r²SCAN gives a slab model of the (10-10) surface of TaPd3 (~14 Å thick ({10-10} of the parent hexagonal lattice), outermost Pd replaced by Pt) a calculated band gap of 0.00 eV.
LDA predicts that orthorhombic CuGe2P3 [Imm2, No. 44] has a calculated band gap of 0.00 eV. As measured, CuGe2P3 (phase not stated) has a band gap of 0.9 eV (298 K).
HISS predicts that a (100)-oriented surface of tetragonal FrAuI2Cl [I4/mmm, No. 139] (thickness t = 8.1 Å) has a calculated band gap of 2.25 eV.
HSEsol gives a (100)-oriented surface of orthorhombic Ni3B [Cmcm, No. 63] (thickness t = 5.4 Å) a calculated band gap of 0.00 eV. In the lab, bulk Ni3B (Pnma) shows a band gap of 0 eV (a metal, no gap).
HSE gives a (110)-oriented surface of orthorhombic Sc4O [Cmce, No. 64] (thickness t = 11.2 Å) a calculated band gap of 0.00 eV.
PBEsol+DMFT predicts that a (10-10)-oriented surface of hexagonal FePt2 [P-62m, No. 189] (thickness t = 6.4 Å) has a calculated band gap of 0.00 eV.
HSE gives a (110)-oriented surface of monoclinic PbHfO3 [C2/m, No. 12] (thickness t = 11.2 Å) a calculated band gap of 3.61 eV. Experiment gives bulk PbHfO3 (perovskite, Pbam) a band gap of 3.4 eV (optical measurement).
mBEEF gives monoclinic CoSeBr [C2/m, No. 12] a calculated band gap of 1.32 eV.
SCAN gives triclinic RbKAg2Cl6 [P-1, No. 2] a calculated band gap of 0.00 eV.
r²SCAN gives orthorhombic CaGe2O5 [Pbam, No. 55] a calculated band gap of 3.67 eV.
r2SCAN+rVV10 gives Ti2CoIrAs2 [P-4m2] a calculated band gap of 1.12 eV.
RS-DDH gives monoclinic LaAlGeO5 [C2/c, No. 15] a calculated band gap of 6.33 eV.